{"formula": "tetragonal SrAu3Ge", "sg": "P4/nmm, #129", "xc": "r2SCAN", "volume [Å3/atom]": 22.1, "lab value": "volume = 21.52 Å³/atom (110 K, diffraction)"}
{"formula": "Zr9Co7In14", "sg": "Fm-3m", "xc": "r2SCAN", "shear modulus μ [GPa]": 55.1, "E-modulus [GPa]": 141, "Poisson's ratio": 0.28, "mass density [g cm⁻³]": 8.06, "bulk modulus under hydrostatic loading [GPa]": 107, "universal anisotropy": 0.01}
{"formula": "orthorhombic UIBr2", "sg": "Cmcm, #63", "xc": "r²SCAN+rVV10", "a-axis hole effective mass [m0]": 0.71, "mh* along c [m0]": 19}
{"formula": "tetragonal Cu4NiSe4", "sg": "I-42m, #121", "xc": "r2SCAN", "Cu 3d contribution to N(EF) in states per eV per Cu atom": 0.31, "Ni 3d contribution to N(EF) in states per eV per Ni atom": 1.47, "Se 4p contribution to N(EF) in states per eV per Se atom": 0.58}
{"formula": "orthorhombic cobalt diphosphide", "sg": "Pnnm, #58", "xc": "r2SCAN", "ωp [eV]": 3.35, "root-mean-square Fermi velocity [×10⁵ m/s]": 4.44, "ρλ [×10⁻¹⁶ Ω m²]": 19.8, "plasma frequency along the direction where it is lowest [eV]": 2.38, "ωp,max [eV]": 4.56, "figure of merit ρλ along the optimal transport axis [×10⁻¹⁶ Ω m²]": 10.6}
{"formula": "TiH2Br3", "sg": "P63/mmc", "xc": "r²SCAN+U+rVV10 shifted to the HSE06 gap", "theoretical energy difference ΔE (absorption onset minus band gap) [eV]": 1.19, "threshold energy for direct absorption of 10 per micrometer [eV]": 3.76, "absorption coefficient at 589 nm from direct transitions [per μm]": 0.00, "ideal solar conversion efficiency of a 0.5 micron thick PV cell without phonon-assisted absorption [%]": 4.2}
{"formula": "orthorhombic dibismuth tetroxide", "sg": "Pnna, #52", "xc": "r2SCAN", "elastic modulus c11 [GPa]": 166, "elastic modulus c12 [GPa]": 27.6, "elastic modulus c13 [GPa]": 75.6, "elastic modulus c22 [GPa]": 153, "elastic modulus c23 [GPa]": 65.3, "elastic modulus c33 [GPa]": 138}
{"formula": "rhombohedral Ca3PdPt6B2", "sg": "R-3m, #166", "xc": "r2SCAN", "CIELAB lightness": 80, "CIELAB a* (+ red, − green)": 4, "CIE 1976 b* coordinate": 5, "colour coordinate C* (CIELAB)": 7}
{"formula": "orthorhombic BaMg4Zn", "sg": "Pmma, #51", "xc": "r2SCAN", "density of electronic states at εF [per eV per atom]": 0.50}
{"formula": "tetragonal K3Zn2HF6", "sg": "I4/mmm, #139", "xc": "r2SCAN", "mean K Bader volume [Å³]": 18.5, "mean Zn Bader volume [Å³]": 9.1, "mean H Bader volume [Å³]": 8.3, "mean F Bader volume [Å³]": 14.5}
{"formula": "Cs2RbLaBr6", "sg": "P21/c", "xc": "r²SCAN+rVV10", "Cs 5p PDOS per atom integrated over occupied states": 6.0, "VBM-referenced center of mass of the occupied Cs 5p partial DOS [eV]": -6.19, "Rb 4p PDOS per atom integrated over occupied states": 6.0, "VBM-referenced center of mass of the occupied Rb 4p partial DOS [eV]": -8.69, "La 5d PDOS per atom integrated over occupied states": 1.6, "La 4f PDOS per atom integrated over occupied states": 0.2}
{"formula": "trigonal CsHg(SO4)2", "sg": "P-3, #147", "xc": "r2SCAN", "magnetic moment on the mercury atom [Bohr magnetons]": 0.11}